First-principles data

According to r²SCAN, a germanium atom occupying an aluminum lattice site in tau-manganese aluminum [P4/mmm] (site fraction 1/16) has a length of lattice vector a of 2.702 Å, a c of 3.685 Å and an average nearest-neighbor distance at the 12-coordinate dopant site of 2.671 Å.
At the r²SCAN level, a bismuth atom occupying a hafnium lattice site (site 2 of 2) in HfO₄Sn [Pmmm] (site fraction 1/4) shows a length of lattice vector a of 3.243 Å, a lattice parameter b of 6.852 Å, a c of 6.851 Å, an average nearest-neighbor distance at the 6-coordinate dopant site of 2.184 Å and a relative variation of the volume per atom of 2.736 %.
At the r²SCAN level, Ge₅Mo₃Si₃V [Pm] shows a length of lattice vector a of 6.248 Å, a lattice parameter b of 3.367 Å and a c of 8.524 Å.
According to r²SCAN, a lead atom occupying an indium lattice site (site 1 of 6) in As₅GaIn₆Sb₂ [Cm] (site fraction 1/18) has a length of lattice vector a of 7.580 Å, a lattice parameter b of 4.374 Å, a c of 25.34 Å, an average nearest-neighbor distance at the 4-coordinate dopant site of 2.857 Å and a relative variation of the volume per atom of 0.986 %.
At the GGA-PBEsol level, PtPbAsO6 [P312] shows a length of lattice vector a of 5.094 Å and a c of 5.080 Å.
At the r²SCAN level, In substituting for Ti in L12 TiPt3 [Pm-3m] (1 in 8) shows a length of lattice vector a of 3.932 Å, an average nearest-neighbor distance at the 12-coordinate dopant site of 2.841 Å and a relative variation of the volume per atom of 0.852 %.
According to r²SCAN, Sb₂TaTi₅ [P-4m2] has a length of lattice vector a of 5.197 Å and a c of 5.242 Å.
At the r²SCAN level, Au₂GaSrZn [I-4m2] shows a length of lattice vector a of 4.369 Å, a c of 11.29 Å, a crystal density of 9.508 g/cm^3, a mean nearest-neighbor separation of 2.763 Å and a minimum nearest-neighbour distance of 2.605 Å.
According to r²SCAN, CoNiPt₂ [Pmm2] has a length of lattice vector a of 2.668 Å, a lattice parameter b of 3.730 Å, a c of 5.338 Å, a crystal density of 15.87 g/cm^3, a mean nearest-neighbor separation of 2.527 Å and a minimum nearest-neighbour distance of 2.524 Å.
At the r²SCAN level, a hafnium atom occupying a niobium lattice site in MoNb₂Zn [P4/mmm] (site fraction 1/16) shows a length of lattice vector a of 3.285 Å, a c of 6.110 Å, an average nearest-neighbor distance at the 14-coordinate dopant site of 2.982 Å and a relative variation of the volume per atom of 0.536 %.
According to r²SCAN, Ba2Cd [I4/mmm] has a length of lattice vector a of 4.286 Å and a c of 15.47 Å. In the lab, it shows a = 4.272, c = 15.2 Å (diffraction).
According to r²SCAN, an iron atom occupying an iridium lattice site in Br₅ClCs₂Ir [I4mm] (site fraction 1/4) has a length of lattice vector a of 7.579 Å, a c of 10.68 Å, an average nearest-neighbor distance at the 6-coordinate dopant site of 2.521 Å and a relative variation of the volume per atom of 0.606 %.
According to r²SCAN, a magnesium atom occupying a lithium lattice site (site 3 of 4) in Cl₅CuLi₄ [R3m] (site fraction 1/16) has a length of lattice vector a of 3.901 Å, a c of 46.93 Å, an average nearest-neighbor distance at the 4-coordinate dopant site of 2.450 Å and a relative variation of the volume per atom of 2.582 %.
According to GGA-PBEsol, MnRu7Si4 [Cm] (close pair) has a length of lattice vector a of 10.43 Å, a lattice parameter b of 7.961 Å, a c of 9.041 Å and a minimum distance between the two manganese atoms of 2.563 Å.
According to r²SCAN, a platinum atom occupying a copper lattice site in L12 AuCu₃ [Pm-3m] (site fraction 1/24) has a length of lattice vector a of 3.749 Å, an average nearest-neighbor distance at the 12-coordinate dopant site of 2.687 Å and a relative variation of the volume per atom of 0.973 %.
At the r²SCAN level, B₄Ti₃ [Immm] shows a length of lattice vector a of 3.034 Å, a lattice parameter b of 3.262 Å, a c of 13.73 Å, a crystal density of 4.564 g/cm^3, a mean nearest-neighbor separation of 2.020 Å and a minimum nearest-neighbour distance of 1.767 Å. Experimentally, it has a = 3.259, b = 13.73, c = 3.032 Å (powder X-ray diffraction, on the paper's own axes) and a density of 4.56 g/cm³ (orthorhombic, theoretical density).
At the r2SCAN+D3(BJ) level, Hf₄Se₁₀Sn [C2/m] shows a length of lattice vector a of 32.75 Å, a lattice parameter b of 3.763 Å and a c of 6.228 Å.
At the r²SCAN level, an antimony atom occupying a chromium lattice site in CrMoNb₆ [I4/mmm] (site fraction 1/4) shows a length of lattice vector a of 4.589 Å, a c of 13.05 Å, an average nearest-neighbor distance at the 8-coordinate dopant site of 2.873 Å and a relative variation of the volume per atom of 1.912 %.
According to r²SCAN, corundum-type V2O3 [R-3c] has a length of lattice vector a of 4.982 Å, a c of 14.04 Å, a crystal density of 4.949 g/cm^3, a mean nearest-neighbor separation of 1.973 Å and an average distance from V to its 6 nearest neighbors of 2.021 Å. Experimentally, it has a = 4.952, c = 14.005 Å (corundum, 298 K) and a density of 4.87 g/cm³ (293 K).
According to r²SCAN, CaRhP [P213] has a length of lattice vector a of 6.167 Å, a crystal density of 4.926 g/cm^3, a mean nearest-neighbor separation of 2.507 Å and a minimum nearest-neighbour distance of 2.247 Å.
According to r²SCAN, Ta substituting for Nb in Nb2Pd9Bi [P4/mmm] (1 in 4) has a length of lattice vector a of 3.975 Å, a c of 12.20 Å, an average nearest-neighbor distance at the 12-coordinate dopant site of 2.771 Å and a relative variation of the volume per atom of 0.011 %.
According to r²SCAN, Fe₁₀Si₂Zr [C2/m] has a length of lattice vector a of 9.515 Å, a lattice parameter b of 8.307 Å and a c of 4.742 Å.
According to r²SCAN, a lead atom occupying a zirconium lattice site in S₃SnZr [Pnma] (site fraction 1/8) has a length of lattice vector a of 9.497 Å, a lattice parameter b of 3.769 Å, a c of 14.04 Å, an average nearest-neighbor distance at the 6-coordinate dopant site of 2.681 Å and a relative variation of the volume per atom of 0.567 %.
At the r²SCAN level, Ca₂NiSn₂ [C2/m] shows a length of lattice vector a of 11.15 Å, a lattice parameter b of 4.547 Å and a c of 10.99 Å.
According to r2SCAN+rVV10, a gold atom occupying an indium lattice site (site 2 of 2) in gamma-indium monoselenide (12.5% Au-doped) has a length of lattice vector a of 4.086 Å, a c of 24.11 Å, an average nearest-neighbor distance at the 4-coordinate dopant site of 2.573 Å and a relative variation of the volume per atom of -1.297 %.
According to r²SCAN, In₅Sn₃ [P4/mmm] has a length of lattice vector a of 3.498 Å and a c of 17.47 Å.
According to r2SCAN+D3(BJ), CuF₁₂V₂ [P-1] has a length of lattice vector a of 4.880 Å, a lattice parameter b of 5.154 Å, a c of 8.517 Å, a crystal density of 3.553 g/cm^3, a mean nearest-neighbor separation of 1.787 Å and an avg. interlayer spacing of 8.219 Å.
According to r²SCAN, C₄OZr₈ [P-4m2] has a length of lattice vector a of 4.634 Å and a c of 9.587 Å.
At the r²SCAN level, Sb substituting for Cd in cubic CsCdCl3 [Pm-3m] (1 in 8) shows a length of lattice vector a of 5.307 Å, an average nearest-neighbor distance at the 6-coordinate dopant site of 2.637 Å and a relative variation of the volume per atom of 2.828 %.
At the r²SCAN level, PtSiTa [F-43m] shows a length of lattice vector a of 5.974 Å, a crystal density of 12.59 g/cm^3, a mean nearest-neighbor separation of 2.587 Å and an average distance from Pt to its 8 nearest neighbors of 2.587 Å.
According to r²SCAN, a bismuth atom occupying an antimony lattice site in O₆SbScSr₂ [C2/m] (site fraction 1/4) has a length of lattice vector a of 9.887 Å, a lattice parameter b of 5.714 Å, a c of 5.750 Å, an average nearest-neighbor distance at the 6-coordinate dopant site of 2.068 Å and a relative variation of the volume per atom of 1.519 %.
According to r2SCAN+D3(BJ), Hf₂S₅Se₃Ti₂ [Pm] has a length of lattice vector a of 6.181 Å, a lattice parameter b of 3.571 Å and a c of 11.87 Å.